Simulation summary

Sc2YAlN4 (Cm) by r2SCAN+D3(BJ)-ATM => volume 11.5 Å³ per atom
La2S2Te (I4/mmm), at 2 GPa by DFT (PBEsol) => volume 27.7 Å³ per atom
Zn4SSeTe2 (Pm, #6), under 1.5 GPa by PET-OMAD-S (machine-learned potential) => volume 23.5 Å³ per atom
SnSO4 (Pnma, #62) by r2SCAN+rVV10 => volume 13.8 Å³ per atom; vs lab value: volume = 13.87 Å³/atom (diffraction)
1T-TiSe2 (P-3m1) by rev-vdW-DF2 => volume 21.4 Å³ per atom; vs lab value: volume = 21.80 Å³/atom (diffraction)
tetragonal WSi2 (I4/mmm), -0.5% biaxial strain in the (001) plane by DFT (PBEsol) => volume 13.3 Å³ per atom; vs lab value: unstrained WSi2 (I4/mmm): volume = 13.48 Å³/atom (diffraction)
Zn3InAlO6 (R3m) by DFT-LDA => volume 11.2 Å³ per atom
TaW2ReS8 (P2/m) by optB88-vdW => volume 18.6 Å³ per atom
Sn2SiGeO8 (Immm, #71), (001) plane strained biaxially by +1% by rigid-ion Morse (force field) => volume 10.5 Å³ per atom
beta′-MgAg by DFT-LDA => volume 17.0 Å³ per atom; vs lab value: volume = 16.85 Å³/atom (diffraction)
α-Bi2SeO5, (100) plane strained biaxially by -4.5% by r2SCAN+D3(BJ) => volume 15.0 Å³ per atom; vs lab value: unstrained Bi2SeO5 (Aem2): volume = 15.91 Å³/atom (293 K, diffraction)
Ni2CuSn (P3m1, #156), (0001) plane strained biaxially by -3% by MACE-MPA-0 (machine-learned potential) => volume 12.9 Å³ per atom; vs lab value: unstrained Ni2CuSn (Fm-3m): volume = 13.05 Å³/atom (diffraction)
Mg6WTeO12 (R-3, #148) by PET-OMAD-S (machine-learned potential) => volume 11.2 Å³ per atom
CaCdCo4O8 (F-43m, #216) by DFT (PBE) => volume 10.8 Å³ per atom
Ti3C2Ge MAX phase, (0001) plane strained biaxially by +0.75% by DFT (PBEsol) => volume 12.1 Å³ per atom
BiIn2GaO6 (R3) by SevenNet-0 (machine-learned potential) => volume 13.3 Å³ per atom
Ga3SbPAs (P3m1, #156) by PET-OMAD-S+D3(BJ) (machine-learned potential) => volume 22.9 Å³ per atom
cubic BaTiO3 (Pm-3m, #221) by vdW-DF-cx => volume 12.7 Å³ per atom; vs lab value: volume = 13.61 Å³/atom (diffraction)
Pb2AlNbO6 (P4/mmm, #123), (001) plane strained biaxially by +1.5% by PET-OMAD-S+D3(BJ) (machine-learned potential) => volume 12.1 Å³ per atom
Pt5PdGe2Si (Amm2) by MACE-MPA-0 (machine-learned potential) => volume 15.4 Å³ per atom
Pd2In3 (P-3m1) by PET-OMat-S (machine-learned potential) => volume 20.8 Å³ per atom
WTeCrMoS12 (P4, #75) by PET-OMAD-S (machine-learned potential) => volume 25.6 Å³ per atom
SnTiN2 (R-3m, #166), under 15 GPa by DFT-LDA => volume 10.9 Å³ per atom
LaGdO3 (P3m1, #156), (0001) plane strained biaxially by -2% by DFT (PBE) => volume 15.3 Å³ per atom